Iron on the gallium site in orthorhombic ordered Sc0.25Ga0.5Al0.25N in Cmmm (1 in every 8 substituted) was studied in r2SCAN+rVV10, where its net μ_spin per cell equals 5 μ_B and its max. atomic spin moment m_s equals 3.862 μ_B.

monoclinic SrCuInSe3 in P2_1/m was studied in DFT-r2SCAN, where its m_e* equals 0.17 m₀.

Within DFT-HSE06, a neutral germanium-on-palladium antisite (14-fold site) in tetragonal La2Pd5Ge2 in P4/mmm (36-atom supercell, elemental reference states) (remark: doubtful: it includes the strain energy of another functional's geometry) is found to have an E_form of 0.93 eV.

Tin on the gallium site in orthorhombic Ba3Ga2Ge2 in Immm (1 in every 10 substituted) was studied in DFT-PBEsol, where its substitution energy equals -0.17 eV.

In experiments on LiLa2NbO6 (P21/c), a = 5.616, b = 5.767 Å (293 K, neutron powder diffraction, on the paper's own axes). monoclinic LiLa2NbO6 in P2_1/c was studied in DFT-HSE06, where its a-axis lattice constant equals 5.602 angstrom, its unit-cell edge length b equals 5.797 angstrom, its c-axis length equals 9.682 angstrom, its ρ_calc equals 6.106 g/cc, its mean nearest-neighbour (NN) spacing equals 2.076 angstrom and its lattice angle β of the conventional cell equals 125.0 degrees.

A neutral Sr vacancy in SrFeRhAs2 in I-4m2 (25-atom cell, from the pure elements) was studied in DFT-HSE06 (remark: doubtful: it includes the strain energy of another functional's geometry), where its E_form equals 2.74 eV.

A sheet of Si2Te2I in P-1 (4 layers) was studied in HSE06+D3, where its theoretical min. direct gap equals 2.458 eV.

Within r2SCAN+rVV10, a neutral lead-site vacancy (site 1 of 2) in rhombohedral Pb2CdSnTe4 in R3m (32-atom supercell, elemental reference states) is found to have an E_form of 1.58 eV.

Within RPA@r2SCAN, tetragonal PoSe in P4/mmm (remark: doubtful: the cell and its end members may not have kept one structure) is found to have a mixing enthalpy (reference states: Po and Se, both in space group Pm-3m) of -55.35 meV atom⁻¹.

Within EAM (force field), Ta5Pd in Cmmm is found to have a lowest zone-centre optic mode frequency (negative when imaginary) of 61.23 cm-1.

Within DFT-r2SCAN, monoclinic Mg2GaGe (010) in P2_1/m (7.9 Å thin film) is found to have a mean nearest-neighbour (NN) spacing of 2.632 angstrom, a z_max − z_min of the slab's atomic positions of 6.341 angstrom and a shortest interatomic distance d_min of 2.500 angstrom.

Within EAM (force field), rhombohedral Ag3Al4 (11-20) in R-3m (7.4 Å thin film) is found to have a surface energy of 1.09 J/m2.